Computed values

monoclinic PtCuAl$_2$ [P2/m, #10], biaxial ε$_∥$ = +1.5%, (001) plane by EAM (force field) (remark: doubtful: it relaxed to a cell whose proportions differ from the given one's by over 8%) => volume 14.6 Å³ per atom
hexagonal WSi$_2$ by PBEsol => C$_{44}$ 146.0 GPa, Hill-averaged Poisson ratio 0.225, longitudinal acoustic velocity (polycrystalline average) 6.680 km s⁻¹, polycrystalline transverse sound velocity 3.979 km s⁻¹, Debye temperature from elastic wave velocities 553.5 K; vs experiment: WSi2 (I4/mmm): Poisson's ratio 0.15 (single crystal, ultrasonic pulse echo at room temperature), Debye temperature 715 K
orthorhombic ordered NiSi$_{0.25}$Ge$_{0.75}$ [Pmn2$_1$, #31], uniaxially strained by +3% along [001] by r2SCAN => volume 13.0 Å³ per atom
rhombohedral PbFe$_2$SnO$_6$ [R3, #146] by PBE => K$_0$ 116 GPa
Li2MgPb [P63/mmc] by PW91 => K$_0$ 27 GPa
TaGeSi [P2], at 8 GPa by r2SCAN => a-axis lattice constant 4.802 Å, unit-cell edge length b 8.498 Å, c lattice constant 4.945 Å, calculated density 10.60 g/cm³, average nearest-neighbor distance 2.547 Å
trigonal MoTaS$_2$Se$_2$ [P3m1, #156], constrained to the MoReS$_2$Se$_2$ lattice by PBEsol => D(E) averaged from about 0.4 eV below to about 0.4 eV above E$_F$ 0.345 states/eV per atom
orthorhombic BaPbAsI [Pmm2, #25] by PBEsol (remark: without LO-TO splitting) => ω$_{max}$(Γ) 166 cm-1
cubic Ti [Fm$\bar{3}$m, #225] by r2SCAN => K$_0$ 112 GPa; vs experiment: Ti (P63/mmc): bulk modulus 106.4 GPa (300 K)
orthorhombic SiPbN$_2$F$_2$ [Cmmm, #65], pressure: 7.5 GPa by AM05 => volume 11.3 Å³ per atom
Nb2S2SeTe [P3m1], P3m1 order with 31% unlike pairs by optB86b-vdW (remark: doubtful) => D(E) averaged from about 0.4 eV below to about 0.4 eV above E$_F$ 0.763 states/eV per atom
tetragonal Rb$_6$BiAs [P4/mmm, #123], pressure: 3 GPa by PBE => m$_e$* 0.12 mₑ
orthorhombic NiSi [Pnma, #62], biaxially strained by -2.4% in the (010) plane, cell otherwise fixed by LDA => D(E) averaged from about 0.2 eV below to about 0.2 eV above E$_F$ 0.225 states/eV per atom, ⟨σ$_∥$⟩ (tension positive) -11.00 GPa
tetragonal SrHfO$_3$ [P4/mbm, #127] by PBEsol => calculated density 7.738 g/cm³, average nearest-neighbor distance 2.173 Å, a-axis lattice constant 5.714 Å, c lattice constant 4.129 Å, minimum distance from Hf to any other atom 2.063 Å; vs experiment: SrHfO3 (perovskite): density 7.74 g/cm³ (from unit-cell volume)
monoclinic In$_4$N$_3$Cl$_3$ [Cm, #8] by PET-MAD-S 1.6+D3(BJ) (machine-learned potential) => volume 20.4 Å³ per atom
β-Si$_3$N$_4$, biaxial ε$_∥$ = -2.4%, (0001) plane by GFN1-xTB (tight binding) => elastic strain energy 17.05 meV per atom, ⟨σ$_∥$⟩ (tension positive) -10.21 GPa
Hf3SnO8 [Amm2], +1.5% uniaxial strain along [001], other dimensions held by PBE => elastic strain energy 1.600 meV per atom, axial stress under uniaxial loading (tensile positive) 3.351 GPa
B2 NiMn by PET-OMat-S (machine-learned potential) => enthalpy of formation -0.07 eV per atom
monoclinic YScInN$_3$ [C2/m, #12], pressure: 8 GPa by WC => hole effective mass (harmonic mean over directions) 0.570 mₑ
tetragonal ZrHfCN [P4/mmm, #123] by SevenNet-l3i5 (machine-learned potential) => volume 12.4 Å³ per atom
cubic FeGa$_4$ [Im$\bar{3}$m, #229] by MACE-MPA-0 (machine-learned potential) => shear modulus (VRH average) 63.64 GPa, Hill-averaged Young's modulus 155.2 GPa, C$_{11}$ 166.7 GPa, C$_{12}$ 55.09 GPa, C$_{44}$ 69.48 GPa, highest phonon frequency at q = 0 for the cell used in the calculation 322.8 cm-1
In3Sn [Cmmm], +0.75% biaxial strain in the (010) plane by PBE => computed electronic band gap 0.00 eV; vs experiment: unstrained In3Sn (I4/mmm): band gap 0 eV (a metal, no gap)
tetragonal TlIn$_2$P$_3$ [I$\bar{4}$m2, #119] by PET-OMat-S (machine-learned potential) => enthalpy of formation -0.08 eV per atom
orthorhombic Sc$_3$TaO$_7$ [C222$_1$, #20], biaxial ε$_∥$ = -2%, (001) plane by PBE => volume 11.7 Å³ per atom